First-principles data

1. huntite-type Al3YbB4O12, neutral vacancy on the B sublattice (V_{B}) (site 1 of 2), 40-atom cell: HSEsol (remark: 4f levels left out; 4f moments left out) theoretical widest gap near the Fermi level 4.429 eV, theoretical gap between filled and empty levels 1.486 eV, net spin moment of the cell 3 μB, largest spin moment on one atom 0.815 μB
2. M'-type yttrium tantalate, Ca at the Ta position (Ca_{Ta}), 1 in 4: revPBE0 theoretical widest gap near the Fermi level 3.143 eV, theoretical gap between filled and empty levels 0.501 eV, net spin moment of the cell 3 μB, largest spin moment on one atom 0.695 μB; vs expt.: undoped YTaO4 (P2/c): band gap = 5.1 eV (powder, absorption edge and luminescence excitation)
3. monoclinic Al2GaSb3 (P2): DFT-HSE06 theoretical widest gap near the Fermi level 1.296 eV, theoretical gap between filled and empty levels 1.296 eV
4. trigonal NiMnCl6 (P-31m), neutral Cl self-interstitial (Cl_{i}), 24-atom cell: r2SCAN+rVV10 theoretical widest gap near the Fermi level 0.926 eV, theoretical gap between filled and empty levels 0.926 eV
5. trigonal LuY2La3O9 (P3m1), N at the O position (N_{O}) (next to 2 La, 1 Lu and 1 Y), 3.7% N: r2SCAN+D3(BJ)-ATM theoretical widest gap near the Fermi level 1.543 eV, theoretical gap between filled and empty levels 1.543 eV
6. 1T-SnSe2 (P-3m1), Pd substituting for Sn, 1 in 9: GW (G0W0@r2SCAN) theoretical widest gap near the Fermi level 1.445 eV, theoretical gap between filled and empty levels 1.445 eV; vs expt.: undoped SnSe2 (CdI2 type, P-3m1): band gap = 1.03 eV (single crystal, 77 K, indirect, forbidden transitions, phonon energy ignored, optical absorption edge)
7. trigonal PdCsO6I (P312): rev-vdW-DF2 theoretical widest gap near the Fermi level 1.672 eV, theoretical gap between filled and empty levels 1.672 eV
8. triclinic YNaP2S6 (P-1): r2SCAN50 theoretical widest gap near the Fermi level 6.163 eV, theoretical gap between filled and empty levels 6.163 eV
9. orthorhombic CuCsSe4 (P2_12_12_1), neutral vacancy on the Cs sublattice (V_{Cs}), 48-atom cell: DFT-HSE06 (remark: doubtful) theoretical widest gap near the Fermi level 1.105 eV
10. triclinic Ga3In4As3Sb4 (P1), P at the As position (P_{As}) (next to 4 In), 1 in 6: CAM-B3LYP theoretical widest gap near the Fermi level 2.578 eV, theoretical gap between filled and empty levels 2.578 eV
11. trigonal ordered Rb0.5K2.5As (P3m1), neutral interstitial Cu (Cu_{i}), 24-atom cell: DFT-HSE06 theoretical widest gap near the Fermi level 0.347 eV, theoretical gap between filled and empty levels 0.000 eV
12. Rb2CdZn2O4 (C2/m), neutral H interstitial, 36-atom cell: BEEF-vdW theoretical widest gap near the Fermi level 1.403 eV, theoretical gap between filled and empty levels 0.000 eV